DFT results

Q: What does BEEF-vdW give for CaPd3 [Pm-3m, cubic]?
A: The mean atomic volume is 18 Å³/atom.

Q: What does r²SCAN give for CsSrRh4Ge4 [P4/mmm]?
A: The mean atomic volume is 22 Å³/atom.

Q: What does r2SCAN+rVV10 give for Hf2RePd [Fm-3m, cubic]?
A: The mean atomic volume is 17 Å³/atom.

Q: What does r²SCAN give for Ac2Sn2O7 [Cmc21, orthorhombic]?
A: The mean atomic volume is 15 Å³/atom.

Q: What does r²SCAN give for RhSn2 [Cmce, orthorhombic]?
A: The mean atomic volume is 20 Å³/atom.
When RhSn2 (I4/mcm) is measured, the volume is 19.25 Å³/atom (diffraction).

Q: What does r²SCAN give for Ba2PtHg [Fm-3m, cubic]?
A: The mean atomic volume is 31 Å³/atom.

Task: estimate the r²SCAN result for SmNiBi2 [P4/nmm, tetragonal].
Answer: mean atomic volume 30 Å³/atom

Q: What does r²SCAN give for A15 Nb3Pt?
A: The mean atomic volume is 17 Å³/atom.
Measurements on Nb3Pt (Pm-3n) find a volume of 17.13 Å³/atom (diffraction).

Q: What does optB86b-vdW give for Nb2CCl2 [R-3m, rhombohedral]?
A: The mean atomic volume is 16 Å³/atom.

Task: estimate the r²SCAN result for Na8BaO5 [P-3m1].
Answer: mean atomic volume 15 Å³/atom

Q: What does r²SCAN give for LaZn2 [Imma, orthorhombic]?
A: The mean atomic volume is 22 Å³/atom.
In experiments on it, the volume is 23.00 Å³/atom (diffraction).

Task: estimate the r²SCAN result for terbium trialuminide [R-3m, rhombohedral].
Answer: mean atomic volume 19 Å³/atom

Q: What does r²SCAN give for lakargiite (calcium zirconium oxide)?
A: The mean atomic volume is 13 Å³/atom.
As measured, it has a volume of 12.87 Å³/atom (diffraction).

Task: estimate the r²SCAN result for monoclinic thulium carbodiimide.
Answer: mean atomic volume 12 Å³/atom

Q: What does r²SCAN give for Ba2PtAg [P21/m]?
A: The mean atomic volume is 33 Å³/atom.

Task: estimate the r²SCAN result for Nb3NiSi3 [Immm, orthorhombic].
Answer: mean atomic volume 15 Å³/atom

Task: estimate the r²SCAN result for CaSc2O4 [Pnma].
Answer: mean atomic volume 12 Å³/atom
Measurements on CaSc2O4 (Pnma) find a volume of 12.20 Å³/atom (diffraction).

Task: estimate the PBEsol result for ThRuZn [Pnma, orthorhombic].
Answer: mean atomic volume 19 Å³/atom

Task: estimate the r2SCAN+rVV10 result for TlHf2Te4 [R3m, rhombohedral].
Answer: mean atomic volume 31 Å³/atom

Task: estimate the r2SCAN+rVV10 result for Ca3AsCl3 [Pm-3m, cubic].
Answer: mean atomic volume 27 Å³/atom

Task: estimate the r²SCAN result for La2Ru2Al3 [I213, cubic].
Answer: mean atomic volume 22 Å³/atom

Task: estimate the r²SCAN result for Mg2Pt2SnSi [Pmc21].
Answer: mean atomic volume 18 Å³/atom

Task: estimate the r²SCAN result for MgPd2Sn [P4/mmm, tetragonal].
Answer: mean atomic volume 17 Å³/atom

Task: estimate the r²SCAN result for K5InO4 [Pmmn, orthorhombic].
Answer: mean atomic volume 21 Å³/atom